When KNaTl₂O₂ [Cm, No. 8] is calculated with DFT-PBEsol, the calculated direct gap E_g,dir is 1.626 eV.
In experiments on unstrained InS (Pnnm), the smallest direct gap is 2.44 eV (single crystal, 300 K, optical measurements). When InS (indium monosulfide) [Pnnm, No. 58] ((100) in-plane biaxial strain of +1%, no out-of-plane cell relaxation) is calculated with DFT (LDA), the calculated direct gap E_g,dir is 1.542 eV.
As measured, unstrained Bi2O3 (β, tetragonal, P-421c) has a band gap of 2.58 eV. When HP-bismuth oxide ((0001) in-plane biaxial strain of +1.6%, no out-of-plane cell relaxation) is calculated with hybrid DFT (HSE06), the calculated direct gap E_g,dir is 2.759 eV, the E_strained − E_unstrained is 2.098 meV per atom and the average in-plane stress (σ_xx + σ_yy)/2 (tensile > 0) is 1.280 GPa.
We ran hybrid DFT (HSE06) on NaLiTeO4 [I-4] (+1.6% uniaxial strain along [110]) and found that its calculated direct gap E_g,dir is 5.026 eV, its E_strained − E_unstrained is 0.308 meV per atom and its axial stress under uniaxial loading (tensile positive) is 0.380 GPa.
When BaSbO3 (breathing-distorted cubic perovskite, Fm-3m) is measured, the smallest direct gap is 2.54 eV (powder, 300 K, diffuse reflectance spectroscopy). When BaSbO₃ [R3̄, No. 148] is calculated with HISS+SOC, the calculated direct gap E_g,dir is 3.443 eV.
In the lab, MgO (Fm-3m) shows a band gap of 7.8 eV. We ran evGW0@r2SCAN on MgO [P42/mnm] and found that its calculated direct gap E_g,dir is 6.229 eV.
When Ag₂SiTeO₆ [R3, No. 146] is calculated with DFT (r2SCAN), the calculated direct gap E_g,dir is 1.253 eV.
When In3Al3PSb5 [P3m1] (on the lattice of In3Al3PAs5) is calculated with hybrid DFT (HSE06), the calculated direct gap E_g,dir is 0.428 eV.
When RbKCaH₄ [I4mm, No. 107] (strained +5.4% in shear between [001] and [100]) is calculated with PBEsol+D3(BJ), the calculated direct gap E_g,dir is 3.152 eV.
We ran rev-vdW-DF2 on ScAlN₂ [P3m1, No. 156] and found that its calculated direct gap E_g,dir is 3.126 eV.
Experimentally, BN (hexagonal (layered), P63/mmc) has a smallest direct gap of 6.42 eV (film, 300 K, photocurrent excitation spectroscopy). When h-boron nitride [P6₃/mmc, No. 194] ([11̄00] axis strained by +1.5%, remaining dimensions unchanged) is calculated with rVV10, the calculated direct gap E_g,dir is 4.535 eV.
When LaSCl (lanthanum sulfide chloride) [Pnma, No. 62] is calculated with DD-r2SCANH, the calculated direct gap E_g,dir is 3.230 eV.
When CsKNa₂Te₂ [P4mm, No. 99] ((110) in-plane biaxial strain of +2.4%, no out-of-plane cell relaxation) is calculated with DFT (r2SCAN), the calculated direct gap E_g,dir is 2.356 eV.
When AlBiSbInO₆ [R3, No. 146] (P = 2 GPa) is calculated with GW (G₀W₀@HSE06), the calculated direct gap E_g,dir is 4.725 eV.
We ran B3PW91 on MgCd₃S₂Se₂ [Fmm2, No. 42] and found that its calculated direct gap E_g,dir is 2.523 eV.
When W₂Mo₂S₇Se [P3m1, No. 156] (+0.75% (0001) biaxial strain) is calculated with HSE06+D3(BJ), the calculated direct gap E_g,dir is 1.729 eV, the E_strained − E_unstrained is 1.930 meV per atom and the average in-plane stress (σ_xx + σ_yy)/2 (tensile > 0) is 2.404 GPa.
When B₄PAsSb₂ [R3m, No. 160] (+0.5% strain applied along the [112̄0] axis) is calculated with DSH, the calculated direct gap E_g,dir is 1.935 eV.
In experiments on unstrained SiC (cubic, F-43m), the smallest direct gap is 6.0 eV (300 K). We ran EV93 on 27R-silicon carbide [R3m, No. 160] (-1% strain applied along the [0001] axis) and found that its calculated direct gap E_g,dir is 3.356 eV.
When Pb₄STe₃ [C2/m, No. 12] (-0.75% strain applied along the [010] axis) is calculated with hybrid DFT (HSE06), the calculated direct gap E_g,dir is 1.135 eV.
When LiLuC [F-43m] (on the lattice of LiScC) is calculated with DD-RSH-CAM, the calculated direct gap E_g,dir is 1.301 eV.
When CsC [Immm, No. 71] is calculated with DFT (r2SCAN), the calculated direct gap E_g,dir is 3.246 eV.
We ran rev-vdW-DF2 on SnSi₅C₆ [P3m1, No. 156] and found that its calculated direct gap E_g,dir is 2.483 eV.
When monoclinic aluminum niobate [C2/m, No. 12] is calculated with DFT (LDA), the calculated direct gap E_g,dir is 3.773 eV.
In experiments on BeTe (zinc blende, F-43m), the smallest direct gap is 4.1 eV (300 K, optical reflection). We ran hybrid DFT (HSE06) on wurtzite beryllium telluride [P6₃mc, No. 186] and found that its calculated direct gap E_g,dir is 3.571 eV.
We ran GW (G₀W₀@r2SCAN) on Ag2TiS3 [Cmc21] and found that its calculated direct gap E_g,dir is 1.526 eV.
We ran HISS on YCd₂PO₆ [R3̄, No. 148] and found that its calculated direct gap E_g,dir is 4.755 eV, its direction-averaged hole mass m_h (harmonic mean) is 2.928 m₀, its Hill shear modulus is 93.98 GPa, its E_VRH is 245.0 GPa, its Poisson's ratio (Hill) is 0.303 and its polycrystalline longitudinal sound velocity is 7.071 km/s.
We ran DFT (LDA) on CdIn₂SnO₆ [R3̄, No. 148] and found that its calculated direct gap E_g,dir is 1.015 eV.
When CaHfGeO5 [C2/c] (+1% biaxial strain in the (001) plane) is calculated with RS-DDH+SOC, the calculated direct gap E_g,dir is 6.544 eV.
As measured, LiInTe2 (chalcopyrite, I-42d) has a band gap of 1.46 eV. We ran PBE0+SOC on LiInTe₂ (lithium indium telluride) [P3̄m1, No. 164] and found that its calculated direct gap E_g,dir is 2.096 eV.
When HfSn3O8 [Pm] is calculated with DFT (r2SCAN), the calculated direct gap E_g,dir is 3.153 eV.
We ran GW (G₀W₀@r2SCAN) on MgTiRhTl [F4̄3m, No. 216] and found that its calculated direct gap E_g,dir is 1.203 eV.
When BeIn₂SnAs₂P₂ [C2, No. 5] is calculated with DFT-PBEsol, the calculated direct gap E_g,dir is 0.510 eV.